YOI (P4/nmm): calculated and measured properties

### Lattice constant a
| source | value | notes |
|---|---|---|
| rev-vdW-DF2 | 3.922 Å | calculated |
| rVV10 | 3.959 Å | calculated |
| PBE+D3(BJ) | 3.914 Å | calculated |
| experiment | 3.92 Å | - |
| experiment | 3.93 Å | - |

### Lattice constant c
| source | value | notes |
|---|---|---|
| rVV10 | 9.221 Å | calculated |
| rev-vdW-DF2 | 9.176 Å | calculated |
| PBE+D3(BJ) | 9.099 Å | calculated |
| experiment | 9.2 Å | - |